DFT results

Ni7Li3 (C2/m) by DFT (r2SCAN) → net magnetization 0.38 Bohr magnetons per atom
Sr3Al2O6 (I4/mmm), -1.2% equibiaxial strain in (100) by hybrid DFT (HSE06) → calculated bandgap energy 3.71 eV [experiment: unstrained Sr3Al2O6 (Pa-3): band gap 6.3 eV]
YCd2 (Cmcm) by MACE-MPA-0 (machine-learned potential) → volume per atom 24.7 Å³/atom [experiment: YCd2 (P-3m1): volume 24.09 Å³/atom (diffraction)]
Sn3O4 (P2_1/c), -3% equibiaxial strain in (100) by rev-vdW-DF2 → E_strain 14.89 meV atom⁻¹, average of the two in-plane principal stresses (tension taken as positive) -4.556 GPa